{"formula": "AgSnF6", "sg": "P-1, #2", "case": "under biaxial strain of -1.5% in the (001) plane", "xc": "PBEsol", "minimum optical phonon frequency ω_min at the Γ point (imaginary modes negative) [cm-1]": 71.83}
{"formula": "magnesiocoulsonite (MgV2O4)", "case": "+1.6% strain along the [001] axis, no transverse cell relaxation", "xc": "HSE06", "remark": "not the ground state", "net magnetic moment μ [μB/atom]": 0.57}
{"formula": "carborundum", "sg": "C2/m, #12", "case": "-1.2% strain applied along the [100] axis", "xc": "PBEsol", "mean atomic volume [Å³/atom]": 10.6, "experiment": "unstrained SiC (R3m): volume 10.36 Å³/atom (diffraction)"}
{"formula": "Na3MnH6", "sg": "R-3", "case": "-1.2% biaxial strain in the (11-20) plane", "xc": "HSE06", "mean atomic volume [Å³/atom]": 10.6}
{"formula": "Cd2Zn4S5Se", "sg": "R3m", "xc": "LDA+U", "calculated smallest direct gap [eV]": 1.499}
{"formula": "Sc2NiAs", "sg": "Amm2, #38", "case": "under biaxial strain of -1% in the (001) plane", "xc": "PET-OMat-S (machine-learned potential)", "minimum optical phonon frequency ω_min at the Γ point (imaginary modes negative) [cm-1]": 127.7}
{"formula": "TaW5", "sg": "Cmmm, #65", "case": "-3.6% strain applied along the [001] axis", "xc": "SevenNet-l3i5 (machine-learned potential)", "remark": "without LO-TO splitting", "highest optical phonon frequency at Γ [cm-1]": 198}
{"formula": "Sc3ZrN4", "sg": "Cmmm, #65", "xc": "AM05", "density of states N(E) averaged over approximately EF ± 0.2 eV [states/eV per atom]": 0.149}
{"formula": "Ga2Al3As4P", "sg": "R3m", "xc": "r2SCAN", "ρ_calc [g/cm3]": 4.096, "mean nearest-neighbour (NN) spacing [angstrom]": 2.429, "a [angstrom]": 3.983, "c-axis lattice parameter [angstrom]": 48.77, "average nearest-neighbor distance at the 4-coordinate P site [angstrom]": 2.406}
{"formula": "Pb4CdTeSe4", "sg": "I4/m, #87", "xc": "BEEF-vdW", "E_form [eV atom⁻¹]": -0.52}
{"formula": "K3Bi3TeS2Se3", "sg": "Cm", "xc": "r2SCAN", "ρ_calc [g/cm3]": 5.316, "mean nearest-neighbour (NN) spacing [angstrom]": 2.979, "a [angstrom]": 7.403, "b [angstrom]": 12.87, "c-axis lattice parameter [angstrom]": 8.087, "∠(a, c) of the conventional cell [degrees]": 108.0}
{"formula": "LuY4", "sg": "I4/m, #87", "xc": "r²SCAN+SOC", "mean atomic volume [Å³/atom]": 32.3}